DFT results

Calculations on an isolated sheet of HfTiSe4 (C2/m) (thickness of 2 layers) with PBE+D3(BJ) yield an energy of cleavage of 0.51 J m-2.
Calculations on NbWS2Te2 (P-6m2) with r2SCAN+rVV10 yield a cell parameter a of 3.331 Å and a lattice parameter c of 13.74 Å.
Experiment gives AlSb (F-43m) a volume of 28.86 Å³/atom (diffraction). With r2SCAN meta-GGA, we obtain for wurtzite AlSb (P6_3mc) an atomic volume of 29.6 Å³/atom.
With WC, we obtain for Ge on the C site (Ge_C) (next to 6 Ta) in TiTa3Al2C2 (P3m1) (1 out of 8) an electronic density of states near the Fermi level (within about 0.4 eV) of 0.380 states/eV per atom.
With HSE06 hybrid DFT, we obtain for YSc4N5 (C2/m) a theoretical lowest direct bandgap of 1.880 eV.
Calculations on Pd on the Ag site (Pd_Ag) in LiAg2Ga (Fm-3m) (1 out of 16) with PET-OMat-S (machine-learned potential) yield an energy of substitution of -0.73 eV.
With DFT (PBEsol), we obtain for Ga3AlN3P (P3m1) a cell parameter a of 3.318 Å and a lattice parameter c of 11.08 Å.
Calculations on a neutral Ge-on-Si antisite defect (Ge_Si) (site 7 of 7) in Si7Ge (Cm) (supercell size: 32 atoms) with DFT (PBE) yield a theoretical largest Eg near the Fermi energy of 0.365 eV and a theoretical HOMO-LUMO gap of 0.365 eV.
With vdW-DF, we obtain for the CaPd2As2(100) surface (I4/mmm) (6.4 Å thick) an electron work function of 3.91 eV.
With DFT-LDA, we obtain for an isolated sheet of In2Ga2SeSTe2 (remark: doubtful) an IP of 5.58 eV.
With r2SCAN meta-GGA, we obtain for the KNa2AsO4(100) surface (I-42m) (5.7 Å thick) a mean nearest-neighbor separation of 1.933 Å, a film thickness (nucleus to nucleus) of 4.546 Å and a minimum nearest-neighbour distance of 1.672 Å.
Calculations on InAlGa2As2Sb2 (Pm) with HSE06 hybrid DFT (remark: doubtful: it includes the strain energy of another functional's geometry) yield an excess enthalpy over a mechanical mixture of Pm InGa3As2Sb2 and Pm InAl3As2Sb2 of 1.292 meV atom⁻¹.
With Stillinger-Weber (force field), we obtain for CdHg2Zn3Se6 (Cm) an atomic volume of 25.2 Å³/atom.
With MACE-MPA-0 (machine-learned potential), we obtain for ZrHfTi2O8 (P-1) an excess enthalpy over a mechanical mixture of C2/m ZrTi3O8 and C2/m ZrHf3O8 of 11.32 meV atom⁻¹.
With PET-OMat-S (machine-learned potential), we obtain for the WMoSi4(010) surface (Pmmn) (3.9 Å thick) a surface energy per unit area of 2.23 J m-2.
Calculations on Y4InN5 (Immm) with HSE06@PBE yield a theoretical bandgap of 1.89 eV.
Calculations on the Cd5HgS6(010) surface (Cm) (18.9 Å thick) with Stillinger-Weber (force field) yield a surface energy per unit area of 0.92 J m-2.
In the lab, SiO2 (phase not stated) shows an electron affinity of 0.9 eV. Calculations on the SiO2(100) surface (I4_1/amd) (5.3 Å thick) with HSE06@PBE yield a CBM depth below vacuum of 2.28 eV.
With DFT (PBE), we obtain for MgZn3Te4 (P63mc) a calculated density of 4.932 g cm⁻³, a mean nearest-neighbor separation of 2.695 Å, a cell parameter a of 8.845 Å, a lattice parameter c of 7.264 Å, an average distance between Mg and its 4 nearest neighbours of 2.799 Å and an average distance between Zn and its 4 nearest neighbours of 2.686 Å.
Calculations on a slab cut parallel to the (0001) plane of Fe (~10 Å thick, outermost Fe replaced by Ni) with DFT (PBEsol) (remark: doubtful) yield an electronic density of states near the Fermi level (within about 0.2 eV) of 1.491 states/eV per atom, a spin polarization near the Fermi level of -17.56 % and a maximum site-projected spin moment of 1.375 μ_B.
With MACE-MPA-0 (machine-learned potential), we obtain for Cr4Fe3RuN2 (I4/mmm) an elastic Debye temperature θD of 586.1 K.
Calculations on DyCoSi (Pnma) with DFT (PBE) yield a theoretical bandgap of 0.00 eV.
Calculations on Hf2CSi (Imm2) with SCAN yield an electronic density of states near the Fermi level (within about 0.4 eV) of 0.625 states/eV per atom.
In experiments on C (graphene monolayer, P63/mmc), the work function is 4.4 eV (monolayer, UPS). With DFT (PBE), we obtain for an isolated sheet of C (R-3m) (thickness of 2 layers) an electron work function of 4.51 eV.